DFT results

Compound	Symmetry	Case	Method	Cell volume per atom [Å³/atom]	experimental value
Hg$_{5}$Se$_{4}$Te	I$\bar{4}$m2	-	GGA-PBEsol	29.9	-
CoNi3GeSi3	Pm	-	GGA-PBEsol	12.0	-
KLaSn$_{2}$O$_{6}$	I$\bar{4}$2m	-1.5% biaxial strain in the (001) plane	PBEsol+D3	13.1	-
Y4PS3	Pm-3m	-	PET-MAD-S 1.6 (machine-learned potential)	21.5	-
Mo$_{6}$PtAl	Pm$\bar{3}$	-0.8% biaxial strain in the (110) plane	PET-OMat-S (machine-learned potential)	15.4	-
K3ZnH5	I4/mcm	+0.75% biaxial strain in the (100) plane	PET-OMat-S (machine-learned potential)	18.0	unstrained K3ZnH5 (I4/mcm): volume 17.83 Å³/atom (diffraction)
Na$_{3}$BiSe$_{3}$	P2$_{1}$3	at 2 GPa	r2SCAN meta-GGA	23.8	-
W$_{3}$Mo$_{5}$	Cmm2	-	EAM (force field)	15.8	-
LiZr2S4	C2/m	-3.6% biaxial strain in the (100) plane	GGA-PBE	19.6	-
ScAl$_{2}$BN$_{4}$	P3m1	-	rev-vdW-DF2	8.5	-
WS$_{2}$	P6$_{3}$/mmc	-1.5% uniaxial strain along [1-100]	PBE+D3(BJ)	17.2	unstrained WS2 (P63/mmc): volume 17.68 Å³/atom (diffraction)
MnTe	P63/mmc	+1% biaxial strain in the (11-20) plane	GGA-PBEsol	21.4	unstrained MnTe (Fm-3m): volume 26.73 Å³/atom (diffraction)
MnPdPtNi$_{9}$	P4mm	-	MACE-MPA-0 (machine-learned potential)	11.9	-
Ga$_{2}$TeS	R$\bar{3}$m	+0.5% biaxial strain in the (10-10) plane	DFT-LDA	20.9	-
Sr$_{2}$SnTiO$_{6}$	Pmm2	-	GGA-PBEsol	12.7	-
MnFePd3Ni3	P-4m2	+0.5% uniaxial strain along [110]	GGA-PBE	13.2	-
Pt$_{3}$PdSi$_{4}$	Pmc2$_{1}$	-	GGA-PBEsol	14.8	-
ZrW$_{2}$TaSi$_{4}$	Pm	-	GGA-PBEsol	15.1	-
Ga$_{2}$NP	P3m1	-	PBE+D4	15.5	-
CoMn3B2	Fmm2	-	GGA-PBE	8.8	-
SrBaHf2O6	P4/mmm, No. 123	-	PET-OMAD-S+D3(BJ) (machine-learned potential)	13.8	-
GeSi$_{5}$	P3m1	at 2 GPa	GGA-PBE	20.5	-
AgSbS$_{2}$	R$\bar{3}$m	-	MACE-MPA-0 (machine-learned potential)	21.8	AgSbS2 (C2/c): volume 23.17 Å³/atom (diffraction)
PtNi2CoAl2	P4mm	-	PET-OMat-S (machine-learned potential)	12.4	-